Calculated properties

According to DFT (PBEsol), SnCd3STe3 in #6 has a calculated density of 6.853 g cm⁻³, an average nearest-neighbor distance ⟨dNN⟩ of 2.801 angstrom, a cell length a of 4.236 angstrom, a b-axis lattice constant of 8.424 angstrom, a lattice parameter c of 5.912 angstrom and an angle between the a and c axes of the conventional cell of 90.32 degrees.
At the DFT (PBEsol) level, Sc10CuAu in #139 shows a frequency of the lowest Γ-point optical mode (negative values denote imaginary frequencies) of 45.09 cm-1.
According to hybrid DFT (HSE06), Ga2Al3P4As in #44 (4 GPa) has a frequency of the lowest Γ-point optical mode (negative values denote imaginary frequencies) of 78.90 cm-1.
According to HSEsol, HfNb in P21/m (remark: without LO-TO splitting) has a highest-frequency Γ mode without LO–TO splitting of 200 cm-1.
According to hybrid DFT (HSE06), η-AuSn4 in #68 (uniaxially strained by +0.8% along [001]) has a calculated band gap of 0.00 eV.
According to DFT (LDA), In4NP3 in #38 has a volume per atom of 22.2 Å³ per atom.
According to DFT (LDA), L10 AuCu has a volume per atom of 13.8 Å³ per atom. Measurements on AuCu (P4/mmm) find a volume of 14.39 Å³/atom (diffraction).
At the r2SCAN+rVV10 level, SrBa2PbTeSe3 in #6 shows an average electron effective mass of 0.42 m_e.
According to DFT (r2SCAN), ordered Mg0.75Hg0.25O in #25 has a calculated density of 5.544 g cm⁻³, an average nearest-neighbor distance ⟨dNN⟩ of 2.033 angstrom, a cell length a of 3.561 angstrom, a b-axis lattice constant of 4.418 angstrom, a lattice parameter c of 6.425 angstrom and a mean distance between the mercury site and the 5 closest atoms of 2.250 angstrom.
At the bond-order (force field) level, ordered CdSe0.6Te0.4 in #160 (uniaxially strained by +0.75% along [0001]) shows a strain energy Es of 0.313 meV per atom and a stress along the uniaxial loading direction (positive for tension) of 0.441 GPa.
At the DFT (PBEsol) level, Cu4HgO5 in I4/m shows a DOS near EF (about ±0.2 eV) of 0.661 states/eV per atom, an isotropic shear modulus μ (Hill approximation) of 24.35 GPa, a Young's modulus (Voigt–Reuss–Hill average) of 68.50 GPa, a C11 of 134.8 GPa, a C12 of 103.9 GPa and a C13 of 157.5 GPa.
According to hybrid DFT (HSE06), CsAuZnTe2 in #67 has a calculated band gap of 2.19 eV.
According to DFT (r2SCAN), Pt2AuZn3 in #123 has a DOS near EF (about ±0.2 eV) of 0.247 states/eV per atom.
According to optB88-vdW+U, RuWO5 in #107 has a total magnetic moment per atom of 0.14 μB/atom.
According to DFT (r2SCAN), Cs2ZnF5 in #123 (remark: doubtful: the average over energy may be far from the value at the Fermi level itself, and can even change the other way) has a DOS near EF (about ±0.2 eV) of 0.866 states/eV per atom.
According to SevenNet-l3i5 (machine-learned potential), Sn9C in #160 has a bulk modulus B of 46 GPa.
At the optB88-vdW level, WMo2C3 in #8 shows a DOS near EF (about ±0.2 eV) of 0.199 states/eV per atom.
According to DFT (r2SCAN), TiTaW2 in #216 has a DOS near EF (about ±0.2 eV) of 1.090 states/eV per atom, an average vF of 5.287 10⁵ m/s, an isotropic shear modulus μ (Hill approximation) of 78.21 GPa, a Young's modulus (Voigt–Reuss–Hill average) of 210.9 GPa, a C11 of 339.6 GPa and a C12 of 178.0 GPa.
According to WC, ZrV3C4 in #221 has a volume per atom of 9.9 Å³ per atom.
According to DFT (r2SCAN), CrB4 in Immm (-0.8% biaxial strain in the (001) plane) has a frequency of the lowest Γ-point optical mode (negative values denote imaginary frequencies) of 402.9 cm-1.
According to DFT (r2SCAN), Fr2WOCl5 in #107 has a cell length a of 7.248 angstrom, a lattice parameter c of 10.77 angstrom, a calculated density of 4.831 g cm⁻³, an average nearest-neighbor distance ⟨dNN⟩ of 2.537 angstrom, a minimum first-shell coordination distance d_min of Fr of 3.639 angstrom and a maximum distance from Fr to its first-shell neighbors of 3.723 angstrom.
According to TM, Pb2Be2SSe3 in P3m1 has a volume per atom of 24.2 Å³ per atom.
At the DFT (r2SCAN) level, Be2CuAlS4 in I-42m shows an enthalpy of formation of -1.09 eV atom⁻¹.
According to hybrid DFT (HSE06), LaCuS2 in R-3m has a calculated Eg (direct) of 3.679 eV.